SevenNet-l3i5+D3(BJ) (machine-learned potential) gives Zn6Mg2S6SeTe (No. 8) a volume of 21.6 Å³/atom.
PET-OMAD-S+D3(BJ) (machine-learned potential) gives InAlGaSbAs2 (C2) a volume of 25.6 Å³/atom.
GGA-PBEsol gives TiZrN2 (No. 123) a volume of 10.8 Å³/atom.
MACE-MPA-0 (machine-learned potential) gives Al3InSb4 (No. 25) a volume of 31.3 Å³/atom.
GGA-PBE gives HfSiS (P4/nmm) a volume of 16.8 Å³/atom. Measurements on it find a volume of 16.52 Å³/atom (diffraction).
PET-MAD-S 1.6 (machine-learned potential) predicts that Ga2AlNAs2 (I-4m2) has a volume of 18.5 Å³/atom.
revPBE predicts that SnGe (No. 216) has a volume of 31.4 Å³/atom.
GGA-PBE gives ZrHfSi2O8 (No. 6) a volume of 11.1 Å³/atom.
MACE-MPA-0+D3(BJ) (machine-learned potential) predicts that Sn3SSe5 (No. 8) has a volume of 25.1 Å³/atom.
GGA-PBEsol gives Nb2TaGe6 (No. 21) a volume of 15.8 Å³/atom.
SevenNet-l3i5 (machine-learned potential) gives GaIn2PAs2 (No. 8) a volume of 26.6 Å³/atom.
PET-OMAD-S (machine-learned potential) gives In4Li5 (No. 164) a volume of 18.8 Å³/atom.
PET-OMat-S+D3(BJ) (machine-learned potential) predicts that Bi2SSeTe (R3m) has a volume of 29.0 Å³/atom.
WC gives GaK3Cl6 (No. 225) a volume of 28.6 Å³/atom.
PET-OMat-S (machine-learned potential) predicts that ullmannite-type PdSbS (No. 198) has a volume of 20.5 Å³/atom.
vdW-DF-C09 predicts that cubic perovskite potassium zinc fluoride (No. 221) has a volume of 13.4 Å³/atom. When it is measured, the volume is 13.29 Å³/atom (diffraction).